Simulation summary

DFT (r2SCAN) run on SrCaRu2O6 [I-42m], +2% uniaxial strain along [100], other dimensions held finished: density of states within about 0.2 eV of the Fermi level = 0.776 states/eV per atom, energy relative to the unstrained cell = 3.021 meV/atom, uniaxial stress, positive in tension = 4.513 GPa
DFT-PBEsol run on rhombohedral Fe3Co2O5 (iron cobalt oxide) [R-3m, #166] finished: density of states within about 0.2 eV of the Fermi level = 0.861 states/eV per atom, largest spin moment on one atom = 3.488 μB
rev-vdW-DF2 run on trigonal ordered Hf0.5Zr0.5SeTe [P-3m1, #164] finished: density of states within about 0.2 eV of the Fermi level = 0.266 states/eV per atom
rev-vdW-DF2 run on α-AuF6O2, (001) biaxial strain, ε = +3% (remark: doubtful: the average over energy may be far from the value at the Fermi level itself, and can even change the other way) finished: density of states within about 0.2 eV of the Fermi level = 1.037 states/eV per atom
DFT-PBE run on orthorhombic CoCu2Al3 intermetallic [Fmm2, #42], at 2.5 GPa finished: density of states within about 0.2 eV of the Fermi level = 0.527 states/eV per atom
DFT (LDA) run on tetragonal P2SZn4 [P4/mmm, #123] (remark: doubtful) finished: density of states within about 0.2 eV of the Fermi level = 0.263 states/eV per atom
DFT-PBEsol run on MoAg6 [Fm-3m], -1.5% uniaxial strain along [111], other dimensions held finished: density of states within about 0.2 eV of the Fermi level = 0.512 states/eV per atom, spin polarisation near the Fermi level = -7.35 %, largest spin moment on one atom = 2.297 μB, energy relative to the unstrained cell = 1.918 meV/atom, uniaxial stress, positive in tension = -2.263 GPa
revPBE run on MnNbP2 [P-3m1] finished: density of states within about 0.2 eV of the Fermi level = 0.562 states/eV per atom, mean Fermi velocity = 3.154 10⁵ m/s, spin polarisation near the Fermi level = -15.96 %, largest spin moment on one atom = 2.137 μB
DFT-PBE run on monoclinic Cu7In3 intermetallic [C2, #5], -2% [010] uniaxial strain finished: density of states within about 0.2 eV of the Fermi level = 0.269 states/eV per atom, energy relative to the unstrained cell = 2.182 meV/atom
DFT-PBEsol run on tetragonal Sn2PbSi5 (tin lead silicide) [P-42m, #111] finished: density of states within about 0.2 eV of the Fermi level = 0.024 states/eV per atom, Poisson's ratio (Hill average) = 0.250, longitudinal speed of sound in a polycrystal = 4.927 km/s, transverse speed of sound in a polycrystal = 2.845 km/s, elastic Debye temperature = 319.4 K
DFT-PBEsol run on orthorhombic Co2PtPd2Ni3 intermetallic [Pmm2, #25] finished: density of states within about 0.2 eV of the Fermi level = 1.442 states/eV per atom, spin polarisation near the Fermi level = -73.75 %, largest spin moment on one atom = 1.870 μB
DFT (r2SCAN) run on orthorhombic PbSnTe2 (lead tin telluride) [Pmma, #51], (001) biaxial strain, ε = +1% (remark: doubtful) finished: density of states within about 0.2 eV of the Fermi level = 0.062 states/eV per atom
DFT (r2SCAN) run on orthorhombic CN2NbZr2 [Immm, #71] finished: density of states within about 0.2 eV of the Fermi level = 0.330 states/eV per atom
DFT-PBEsol run on orthorhombic NiCuSn2 intermetallic [Pmma, #51] finished: density of states within about 0.2 eV of the Fermi level = 0.426 states/eV per atom
DFT (r2SCAN) run on hcp cobalt finished: density of states within about 0.2 eV of the Fermi level = 0.806 states/eV per atom, mean Fermi velocity = 3.876 10⁵ m/s, spin polarisation near the Fermi level = -69.95 %, largest spin moment on one atom = 1.755 μB; vs experiment: ordered moment 1.71 μB (powder, for Co)
WC run on tetragonal CHfNTi [P4/mmm, #123], (001) biaxial strain, ε = +0.75% finished: density of states within about 0.2 eV of the Fermi level = 0.288 states/eV per atom, mean Fermi velocity = 6.799 10⁵ m/s, energy relative to the unstrained cell = 2.314 meV/atom, mean in-plane stress, positive in tension = 4.956 GPa
rVV10 run on AlB2-type CaSi2 [P6/mmm] finished: density of states within about 0.2 eV of the Fermi level = 0.542 states/eV per atom, mean Fermi velocity = 6.627 10⁵ m/s, energy relative to the R-3m structure = 110.1 meV/atom
DFT (LDA) run on cubic MoCo2Al intermetallic [Fm-3m, #225], +3% [001] uniaxial strain finished: density of states within about 0.2 eV of the Fermi level = 1.106 states/eV per atom, mean Fermi velocity = 2.125 10⁵ m/s, spin polarisation near the Fermi level = -29.97 %, largest spin moment on one atom = 0.710 μB, energy relative to the unstrained cell = -2.099 meV/atom, uniaxial stress, positive in tension = -1.725 GPa
r2SCAN+rVV10 run on trigonal PdNiGe (palladium nickel germanide) [P3m1, #156], (0001) biaxial strain, ε = +1.6% finished: density of states within about 0.2 eV of the Fermi level = 0.528 states/eV per atom
LAK run on monoclinic ordered PdGe0.25Si0.75 [Pm, #6], (001) biaxial strain, ε = +2.4% finished: density of states within about 0.2 eV of the Fermi level = 0.218 states/eV per atom
DFT (r2SCAN) run on TiMoTe4 [P-6m2], +2.25% shear strain between [1-100] and [11-20] finished: density of states within about 0.2 eV of the Fermi level = 0.236 states/eV per atom
DFT-PBE run on VSnSe4, sheet, +1.6% biaxial strain in its plane finished: density of states within about 0.2 eV of the Fermi level = 0.465 states/eV per atom
DFT-PBEsol run on TiTa2NbC4 [R3m], +2% biaxial strain in the (0001) plane, other dimensions held finished: density of states within about 0.2 eV of the Fermi level = 0.330 states/eV per atom, energy relative to the unstrained cell = 19.35 meV/atom, mean in-plane stress, positive in tension = 13.95 GPa
DFT-PBEsol run on trigonal NbMo2 intermetallic [P-3m1, #164] finished: density of states within about 0.2 eV of the Fermi level = 0.545 states/eV per atom